Calculated properties

compound; space group; case; method; result; experimental value
orthorhombic GaGe3Li; Pmc21; -; r²SCAN; cell volume per atom 19.6 Å3/atom; -
monoclinic As3NbO3; P21; spin-paired calculation; r2SCAN+rVV10; formation energy -1.53 eV atom⁻¹; -
tetragonal dicobalt silicide(111); I4/mcm; -; r²SCAN; surface energy per unit area 2.18 J m⁻²; -
cubic Mn7Sn4Ti5; P-43m; -; r²SCAN; cell volume per atom 16.5 Å3/atom; -
orthorhombic CrSn4Ti(011); F222; -; r²SCAN; E_vac − E_F 4.09 eV; -
rock-salt LaSb; Fm-3m; -; r²SCAN; bulk modulus 55 GPa; bulk modulus = 71.5 GPa (powder, high-pressure X-ray diffraction)
monoclinic O5SiSn2Zn; P21/c; -; r2SCAN+rVV10; "ρ 4.66 g cm⁻³; energy relative to competing phases 85 meV/atom; cohesion energy 5.04 eV atom⁻¹"; -
orthorhombic As4Ba3Mo2; Pnma; -; r²SCAN; "ρ 5.78 g cm⁻³; energy relative to competing phases 148 meV/atom; cohesion energy 4.03 eV atom⁻¹; Fermi-level density of states 0.27 per eV per atom"; -
RbAgF4; I4/mcm; -; r²SCAN; "ρ 4.08 g cm⁻³; cohesion energy 3.08 eV atom⁻¹"; -
monoclinic zirconium dioxide; P21/m; spin-paired calculation; r2SCAN+rVV10; formation energy -3.78 eV atom⁻¹; ZrO2 (α, monoclinic, P21/c): formation enthalpy = -263.04 kcal/mol, or -3.8022 eV/atom (single crystal, 298.15 K)
trigonal Mn2P2Sr; P-3m1; -; r2SCAN+rVV10; formation energy -0.97 eV atom⁻¹; -
monoclinic (C2H5ON)(As4O6); C2; -; HSE06+D3; "calculated minimum direct band gap 5.27 eV; ρ 3.01 g cm⁻³; energy relative to competing phases 106 meV/atom"; -
orthorhombic silver metasilicate; P212121; -; r²SCAN; cell volume per atom 13.4 Å3/atom; volume = 13.35 Å³/atom (diffraction)
CrSbO4; I41md; -; r2SCAN+U; "maximum on-site magnetic moment 2.41 μ_B; saturation magnetisation μ_0M_s 0.00 T; energy of the lowest non-ferromagnetic order relative to the ferromagnetic state -9 meV per magnetic atom"; -
Cr3Al2Ge; P-3m1; (01-11) surface; r²SCAN; surface energy per unit area 1.21 J m⁻²; -
Mn(SH)Br; Pmn21; -; HSE; mean altermagnetic spin-splitting energy calculated with the HSE06 hybrid functional 0.124 eV; -